Benchmark for Ba3Cu2O4Cl2 (Pmma)

Curie-Weiss temperature
- calculated, r²SCAN+U: 63 K
- measured: 21 K (single crystal, same for all three axes within error, magnetic susceptibility)

Density
- calculated, r2SCAN: 5.35 g/cm³
- calculated, r²SCAN+U: 5.35 g/cm³
- measured: 5.38 g/cm³ (single crystal, 293 K, X-ray density, single-crystal X-ray diffraction)
- measured: 5.44 g/cm³ (single crystal, 127 K, X-ray density, single-crystal X-ray diffraction)

Néel temperature
- calculated, r²SCAN+U: 18 K
- measured: 20 K (roughly, by magnetisation measurements)

Volume
- calculated, r2SCAN: 19.02 Å³/atom
- calculated, r²SCAN+U: 19.03 Å³/atom
- measured: 18.88 Å³/atom (diffraction)